Within HSE, FrAuCu2S2 (C2/m) is found to have a calculated band gap of 2.37 eV.
Within HSE, tetragonal Fe4CoNi15 (P4/mmm, #123) (ε = -3% along [110], all other strain components zero) is found to have a calculated band gap of 0.00 eV.
Within DD-RSH-CAM, GaBPAs (R3m) (-1.2% biaxial strain in the (0001) plane) is found to have a calculated band gap of 1.16 eV.
Within HSE, trigonal VMo2TaSe8 (P3m1, #156) (+1.5% axial strain in the [11-20] direction) is found to have a calculated band gap of 0.00 eV.
Within HSEsol, triclinic C10Br22 (P-1, #2) is found to have a calculated band gap of 0.00 eV.
Within GGA-PBEsol, ullmannite-type IrBiSe (+1.6% axial strain in the [111] direction) is found to have a calculated band gap of 0.47 eV.
Within GGA-PBEsol, orthorhombic Pb3CdS4 (Imma, #74) is found to have a calculated band gap of 0.55 eV.
orthorhombic AsOF (Pnma, #62) was studied in PBEsol+D3(BJ), where its calculated band gap equals 3.80 eV.
Fe5Ge2 (Ibam) was studied in HSE, where its calculated band gap equals 0.00 eV.
hexagonal MgCdCu3Sn (P6_3mc, #186) (lattice fixed to that of MgCdCu3Ga) was studied in HSE12, where its calculated band gap equals 0.00 eV.
In the lab, unstrained Cu2CdSnSe4 (I-42m) shows a band gap of 0.98 eV. tetragonal Cu2CdSnSe4 (copper cadmium tin selenide) (I-4, #82) (lattice fixed to that of Cu2ZnSnSe4) was studied in HSE, where its calculated band gap equals 0.84 eV.
monoclinic Si5Ge6C (Pm, #6) was studied in r²SCAN, where its calculated band gap equals 0.00 eV.
TaNb2Mo2W6 (Cm) (-3% biaxial strain in the (100) plane) was studied in HSE, where its calculated band gap equals 0.00 eV.
Within HSEsol, Sc3O (R-3c) is found to have a calculated band gap of 0.00 eV.
Within HSEsol, tetragonal Hg3Sn3S2Te4 (P4mm, #99) is found to have a calculated band gap of 0.00 eV.
Within PBEsol+DMFT, tetragonal RuPd3Ge2Si2 (P4mm, #99) ((001) plane strained biaxially by +0.75%) is found to have a calculated band gap of 0.00 eV.